Computed values

Calculations on a two-dimensional crystal of Ga with PBEsol (remark: doubtful) yield a density of states within about 0.4 eV of the Fermi level of 0.375 states/eV per atom.

With PBE, we obtain for ThCr2Si2-type SrPd2Sb2 (I4/mmm) a volume of 24.6 Å³/atom.

Calculations on ordered Ga$_{0.25}$Al$_{0.75}$P$_{0.25}$As$_{0.75}$ (R3m) (+2% biaxial strain in the (0001) plane) with PBEsol yield a computed smallest direct gap of 1.039 eV.

Calculations on ordered Sc$_{0.75}$Al$_{0.25}$N (Cmmm) (+1% uniaxial strain along [001]) with CHGNet 0.3.0 (machine-learned potential) yield a lowest optical phonon at the zone centre (negative if imaginary) of -118.1 cm⁻¹.

Calculations on CsCl-type VMn with PBEsol yield a mean Fermi velocity of 5.086 10⁵ m/s, a shear modulus (Hill average) of 129.7 GPa, a Young's modulus (Hill average) of 334.4 GPa, an elastic constant C11 of 533.9 GPa, an elastic constant C12 of 129.7 GPa and an elastic constant C44 of 95.62 GPa.

Calculations on Cu3ZnO4 (Pm-3m) with SevenNet-l3i5 (machine-learned potential) yield a lowest optical phonon at the zone centre (negative if imaginary) of 124.7 cm⁻¹.

With PET-OMat-S (machine-learned potential), we obtain for FePtPdNi (Pmmm) (+2.4% biaxial strain in the (100) plane) a volume of 13.8 Å³/atom.

Calculations on ε-InSe (P-6m2) (-1.6% biaxial strain in the (0001) plane) with PET-OMAD-S+D3(BJ) (machine-learned potential) yield an energy relative to the unstrained cell of 3.739 meV/atom and a mean in-plane stress, positive in tension of -1.394 GPa.

Calculations on MnP-type NiSi (Pnma) (+3% biaxial strain in the (001) plane, other dimensions held) with GFN1-xTB (tight binding) (remark: doubtful: it relaxed to a cell whose proportions differ from the given one's by over 8%; without LO-TO splitting) yield a highest zone-center phonon frequency of 269 cm-1. As measured, NiSi (Pnma) has a highest zone-centre phonon of 398 cm⁻¹ (film, Raman scattering at room temperature).

Calculations on ZrTe2 (P63/mmc) with LDA yield a formation energy of -0.82 eV/atom. In experiments on ZrTe2 (P-3m1), the formation enthalpy is -294.1 kJ/mol (powder, 298.15 K, fluorine combustion calorimetry).

With optB88-vdW, we obtain for GeSSe (P3m1) a volume of 22.1 Å³/atom.

With PBE, we obtain for ordered Ba$_{0.5}$Sr$_{0.5}$ZrO$_{3}$ (P4/mmm) (+0.8% uniaxial strain along [100]) a mean electron effective mass of 0.47 m_e.

With PBE, we obtain for NaReS$_{4}$ (I4$_{1}$/amd) a formation energy of -0.37 eV/atom.

Calculations on KAlSTe (Pmm2) (at 1.5 GPa) with r2SCAN yield a longest distance from K to its first shell of neighbours of 3.314 Å and a change in volume of -4.088 %.

Calculations on TaGaP (P-62m) (+1.5% uniaxial strain along [0001], other dimensions held) with MACE-MPA-0 (machine-learned potential) yield an energy relative to the unstrained cell of 2.526 meV/atom and a uniaxial stress, positive in tension of 3.356 GPa.

Calculations on IrCuNiAl3 (P4mm) with PBEsol yield a volume of 12.7 Å³/atom.

Calculations on zabuyelite (Li2CO3) (C2/c) with PBE (remark: doubtful) yield a hole mass (harmonic mean over directions) of 5.385 m_e.

With SCAN, we obtain for FePt2Ni (P2/m) a density of states within about 0.2 eV of the Fermi level of 0.629 states/eV per atom, a mean Fermi velocity of 4.713 10⁵ m/s, a spin polarisation near the Fermi level of -46.73 % and a largest spin moment on one atom of 3.244 μB.

Calculations on PdNiSi$_{2}$ (Pmn2$_{1}$) with PW91 (remark: doubtful: it includes the strain energy of another functional's geometry) yield a formation energy of -0.46 eV/atom.

Calculations on ScPb$_{2}$PS$_{6}$ (Fm-3m) with PET-MAD-S 1.6 (machine-learned potential) yield a volume of 21.2 Å³/atom.

With PBEsol, we obtain for ZnSnO3 (R32) (at 7.5 GPa) a mean electron effective mass of 0.20 m_e.

Calculations on HfTi$_{3}$VN$_{5}$ (R3m) with PBE yield a volume of 9.9 Å³/atom.

With LDA+SOC, we obtain for GaAlAsSb (R3m) (remark: doubtful: the gap is so narrow that the bands may be crossed or inverted) a computed smallest direct gap of 0.071 eV.

Calculations on HfNbSe$_{4}$ (P2/m) (at 2 GPa) with r2SCAN+rVV10 yield a density of states within about 0.2 eV of the Fermi level of 0.393 states/eV per atom.